First-principles data

We ran GGA-PBEsol on Ge2 Hf1 Pt4 Y1 [P-6m2] and found that its resistivity ρ at 300 K is 15.0 μΩ cm. We ran RPA@r2SCAN on I1 Na1 O3 [R3m] and found that its formation energy from the elements is -0.93 eV/atom. In experiments on I1 Na1 O3 (Pnma), the formation enthalpy is -117.28 kcal/mol (298 K). When C1 Fe1 N2 [P-6m2] is calculated with PET-OMat-S (machine-learned potential), the volume per atom is 10.6 Å³ per atom. In experiments on C1 Fe1 N2 (P63/mmc), the volume is 10.87 Å³/atom (293 K, diffraction). When O2 Pt1 Rh1 [R-3m] is calculated with PBEsol+DMFT, the largest paramagnetic-state d-shell local moment at long times is 0.017 Bohr magnetons, the largest instantaneous d-electron local moment is 1.029 Bohr magnetons and the m*/m_band is 1.002.